Computed values

According to r2SCAN, AlB2-type thorium disilicide has a near-Fermi-level density of states (DOS, window half-width ≈ 0.4 eV) of 0.540 states/eV per atom.
At the PBEsol+DMFT level, NbCo4Ni [No. 216] shows a maximum dynamically screened moment of a d shell in the paramagnetic state of 0.507 μ_B and a max. instantaneous d moment of 1.756 μ_B.
At the HSE06 level, Rb2PbSnF6 [No. 146] shows a calculated maximum bandgap in the neighbourhood of the Fermi energy of 4.962 eV and a calculated energy gap between occupied and unoccupied states of 4.962 eV.
At the PBEsol level, the point defect Bi_Mn in L12 MnPt3 [No. 221] (1 in 8) (remark: doubtful) shows a substitution energy of 1.56 eV.
At the PBEsol level, Ti4Co3Pd [No. 166] shows an isotropic aggregate VS of 1.911 km s⁻¹ and a Debye temperature from elastic wave velocities of 272.3 K.
At the HSE06 level, Au3Al3Se5S [No. 8] shows an E_f of -0.68 eV/atom.
At the AM05 level, the (100) Rh4CoNi5 surface [No. 12] (19.1 Å film) shows a calculated band-gap energy of 0.00 eV.
According to r2SCAN, the neutral point defect V_Nb in NbPt3 [No. 139] (36-atom cell) has a mean radial shift ⟨Δr⟩ of the defect's first neighbours (negative if inward) of -0.005 Å and a greatest distance moved by any host atom of 0.051 Å.
At the LDA level, Sc5GeTe4 [No. 87] (remark: doubtful: it includes the strain energy of another functional's geometry) shows an E_f of -1.21 eV/atom.
At the r2SCAN level, Pt2Al [No. 62] shows a cell volume per atom of 14.6 A^3/atom.
At the MACE-MPA-0 (machine-learned potential) level, CoNiCu2 [P-6m2] shows a C44 of 46.96 GPa, a Poisson's ratio (Voigt–Reuss–Hill average) of 0.323, a polycrystalline longitudinal elastic wave velocity vl of 5.186 km s⁻¹, an isotropic aggregate VS of 2.652 km s⁻¹ and a Debye temperature from elastic wave velocities of 393.2 K.
At the r2SCAN level, the neutral point defect V_P (site 2 of 2) in In6NP2As3 [No. 1] (24-atom cell) shows a mean radial shift ⟨Δr⟩ of the defect's first neighbours (negative if inward) of -0.034 Å and a greatest distance moved by any host atom of 0.610 Å.
According to r2SCAN, orthorhombic lanthanum gallate [No. 62] has a cell volume per atom of 11.9 A^3/atom. Experiment gives it a volume of 11.74 Å³/atom (diffraction).
At the r2SCAN level, the (001) spinel manganese dioxide surface (8.0 Å film) (remark: not the ground state) shows a total magnetic moment per atom of 1.00 μ_B/atom.
According to LDA, the neutral point defect V_S in YAlO2S [No. 99] (40-atom cell, from the pure elements) (remark: doubtful: it includes the strain energy of another functional's geometry) has a formation energy E_f of 5.01 eV.
At the LDA level, the point defect Cu_Fe in TiNbFe4 [No. 216] (1 in 16) (remark: doubtful: the result may owe much to the strain of another method's geometry) shows a M_tot per cell of 16.12 μ_B and a maximum site-projected spin moment of 1.377 μ_B.
According to r2SCAN+rVV10, the (100) W2RuNi surface [No. 139] (3.8 Å film) has a γ_surf of 3.48 J m-2.
At the r2SCAN level, MnBiVO5 [No. 2] shows a maximum site-projected spin moment of 4.241 μ_B.
According to r2SCAN+SOC, Cu2RuPtZn [No. 5] (remark: doubtful: it includes the strain energy of another functional's geometry) has a formation energy referenced to the C2/c phases of Cu3PtZn and Ru3PtZn of 129.0 meV atom⁻¹.
According to PBEsol, the neutral point defect Ag_Pd in LaPdAg2In4 [No. 166] (32-atom cell) has a near-Fermi-level density of states (DOS, window half-width ≈ 0.4 eV) of 0.402 states/eV per atom.
At the B1WC level, Mn substituting for Mg (3-fold site) in Mg3BN3 [P63/mmc] (1 in 24) shows a calculated energy gap between occupied and unoccupied states of 1.071 eV, a M_tot per cell of 5 μ_B and a maximum site-projected spin moment of 4.312 μ_B.
At the OFR2 level, the (100) surface of CaZnGa3 [I4mm] (8.3 Å film) shows a work function φ of 3.96 eV.
At the r2SCAN level, the (110) Y2NiZn surface [No. 225] (4.8 Å film) shows a near-Fermi-level density of states (DOS, window half-width ≈ 0.2 eV) of 0.966 states/eV per atom.
According to WC, LaZnAsN [No. 186] has a near-Fermi-level density of states (DOS, window half-width ≈ 0.4 eV) of 0.790 states/eV per atom.